{"compound": "(110) AuCu surface", "space_group": "Pm-3m, #221", "system": "8.6 Å thick", "method": "HSE06", "calculated band gap [eV]": 0.00}
{"compound": "(010) YRhGa surface", "space_group": "Pnma, #62", "system": "4.3 Å thick", "method": "SG4", "calculated band gap [eV]": 0.00}
{"compound": "(100) ordered Mg0.25Zn0.75O surface", "space_group": "I4/mmm, #139", "system": "4.3 Å thick", "method": "HISS", "calculated band gap [eV]": 3.49, "expt.": "Mg0.25Zn0.75O (alloy, P63mc): band gap = 3.83 eV (film, optical absorption)"}
{"compound": "ScAuIn", "system": "(11-20)-oriented slab, approx. thickness 9 Å, Ga instead of the outermost In", "method": "r2SCAN", "calculated band gap [eV]": 0.00}
{"compound": "(010) La3ScO6 surface", "space_group": "Amm2, #38", "system": "14.0 Å thick", "method": "HSE12s+SOC", "remark": "doubtful: the cell's symmetry or starting geometry may have kept it from a lower structure", "calculated band gap [eV]": 3.89}
{"compound": "Ca3SeC3", "space_group": "P-6m2, #187", "method": "MGGAC", "calculated band gap [eV]": 1.71}
{"compound": "In2S3", "space_group": "Imm2, #44", "method": "MGGAC", "calculated band gap [eV]": 1.80, "expt.": "In2S3 (β, I41/amd): band gap = 2.0 eV"}
{"compound": "ZrGe2O6", "system": "(10-11)-oriented slab, around 12 Å in thickness, indices relative to the ordered structure's axes, outermost O exchanged for Se", "method": "r2SCAN", "calculated band gap [eV]": 2.68}
{"compound": "Ca2WO5", "space_group": "C2", "method": "HSE06", "calculated band gap [eV]": 5.17}
{"compound": "BaTiAs2O8", "space_group": "P-3, #147", "method": "PBEsol", "calculated band gap [eV]": 2.77}
{"compound": "(100) ordered Cd0.6Zn0.4Se0.4Te0.6 surface", "space_group": "Imm2, #44", "system": "4.3 Å thick", "method": "HSE12s", "calculated band gap [eV]": 2.52}
{"compound": "(110) WO2 surface", "space_group": "Fm-3m, #225", "system": "13.8 Å thick", "method": "HSE12s", "calculated band gap [eV]": 0.00}
{"compound": "CsVMo2O8", "system": "(10-10) film, about 15 Å thick, with Cr for the outermost Mo", "method": "PBEsol", "calculated band gap [eV]": 0.00}
{"compound": "LaY4Se5", "space_group": "R-3m, #166", "method": "HSEsol", "calculated band gap [eV]": 0.00}
{"compound": "(100) Sc5In2Al surface", "space_group": "I4/mmm, #139", "system": "8.9 Å thick", "method": "PBEsol", "calculated band gap [eV]": 0.00}
{"compound": "(100) ordered Cd0.25Hg0.5Zn0.25S surface", "space_group": "I-42m, #121", "system": "5.7 Å thick", "method": "HSE06", "calculated band gap [eV]": 2.16}